compound & symmetry & system & lab value & method & remark & theoretical band-gap energy [eV] \\
\hline
tetragonal Ba₂ZrGeO₆ & P4/mmm & - & - & r2SCAN meta-GGA & - & 3.25 \\
SiGe3N4O2 & P1 & +4.5% biaxial strain in the (001) plane, other dimensions held & - & HLE17 & - & 2.65 \\
hexagonal SrCu & P6₃/mmc & - & - & HSE06 hybrid DFT & - & 0.00 \\
monoclinic Zn₄S₂SeTe & Pm & -2.4% biaxial strain in the (001) plane, other dimensions held & - & DFT (PBEsol) & - & 0.68 \\
tetragonal Be₂Cd₃SSe₄ & I-4m2 & - & - & HSE06 hybrid DFT & - & 2.04 \\
alpha-molybdenum ditelluride & - & - & band gap = 0.88 eV (2H, 300 K, infrared measurement at ambient conditions) & HISS & - & 1.23 \\
triclinic CH₃N₃O₂S & P-1 & - & - & RS-DDH & - & 7.62 \\
V5Se4 & I4/m & +2.25% biaxial strain in the (001) plane, other dimensions held & - & DFT (PBEsol) & - & 0.00 \\
orthorhombic CaCuO₂ & Cmmm & at 12 GPa & CaCuO2 (P4/mmm) at ambient pressure: band gap = 1.5 eV & HSE12 & doubtful & 0.25 \\
BaMg2P2 & I4/mmm & - & - & HSE06 hybrid DFT & - & 1.30 \\
cubic BaSrZrTiO₆ & F-43m & +3% uniaxial strain along [001] & - & DFT (PBEsol) & - & 2.28 \\
monoclinic WAlO₄ & C2/m & +3% biaxial strain in the (100) plane, other dimensions held & - & GLLB-SC & - & 1.86 \\
tetragonal Cd₂OSe & I-42d & at 4 GPa & - & DFT (PBEsol) & - & 0.00 \\
monoclinic Ta₄ReS₁₀ & Cm & - & - & HSE06 hybrid DFT & - & 0.00 \\
ZnCu4In & F-43m & on the lattice of MgCu4In & - & r2SCAN meta-GGA & - & 0.00 \\
tetragonal Ru₄CuGa₅ & P4/mmm & - & - & PBEsol+DMFT & - & 0.00 \\
monoclinic PdSiSe₃ & C2/m & - & - & evGW0@r2SCAN & - & 2.15 \\
orthorhombic AlGaB₄ & Fddd & - & - & r2SCAN meta-GGA & - & 0.00 \\
orthorhombic Ti₂NbNi₃Cu₃Al₃ & Imm2 & - & - & HSE06 hybrid DFT & - & 0.00 \\
Ba2SO & Cc & - & - & r2SCAN meta-GGA & - & 3.14 \\
rhombohedral InGa₃N₄ & R3m & +1.5% shear strain between [0001] and [1-100] & In0.25Ga0.75N (alloy, wurtzite, P63mc): band gap = 2.71 eV (film, spectroscopic ellipsometry) & PBEsol+D3 & - & 0.62 \\
Ru7Rh2Ni & P3m1 & -4.5% biaxial strain in the (0001) plane & - & DFT-LDA & - & 0.00 \\
V2Se5 & Pmmn & - & - & rVV10 & doubtful: the gap is so narrow that the bands may be crossed or inverted & 0.10 \\
tetragonal LuCoGe₃ & I4mm & - & - & HISS & - & 0.00 \\
orthorhombic Mg₅Pd₃ & Cmmm & - & - & BEEF-vdW & - & 0.00 \\
ZrTi3Si2 & Fmm2 & - & - & r2SCAN meta-GGA & - & 0.00 \\
PbGe4 & R-3m & - & - & TASK & - & 0.00 \\
monoclinic LaV₂O₆ & C2/m & +3% biaxial strain in the (010) plane & - & HSE06 hybrid DFT & - & 0.00 \\
tetragonal Os₂Rh₅Cu & I4/mmm & - & - & DFT (PBEsol) & - & 0.00 \\
rhombohedral Al₅B₂P₂As₅ & R3m & +3% biaxial strain in the (0001) plane & - & vdW-DF-C09 & - & 0.36 \\
trigonal SiSe₂ (silicon diselenide) & P-3m1 & -2% uniaxial strain along [11-20] & unstrained SiSe2 (phase not stated): band gap = 2.4 eV & rev-vdW-DF2 & doubtful: the gap is so narrow that the bands may be crossed or inverted & 0.12 \\
tetragonal MoRh₆Ga & P4/mmm & -1.2% uniaxial strain along [100] & - & r2SCAN meta-GGA & - & 0.00 \\